Simulation summary

In3GaN4 (Cm) / DFT-HSE06 / computed bandgap: 1.03 eV
HfAlC2 (P4/mmm), -1.2% uniaxial strain along [001] / DFT-PBEsol / computed bandgap: 0.00 eV
In3Ga5P2As6 (R3m), -0.8% biaxial strain in the (0001) plane / CAM-B3LYP / computed bandgap: 2.99 eV
Mg2AgGaS4 (I-42m) / DFT-r2SCAN / computed bandgap: 2.62 eV
AgInTe2 (I-42m), +0.5% biaxial strain in the (110) plane / evGW0@r²SCAN / computed bandgap: 1.92 eV; vs experimental value: unstrained AgInTe2 (I-42d): band gap 1.04 eV
Ba4N2FI (R-3m) / PBEsol0 / computed bandgap: 2.51 eV
SrCaMo2O8 (I-4) / RS-DDH / computed bandgap: 6.07 eV
AuBiS2 (R-3m) / WC / computed bandgap: 0.60 eV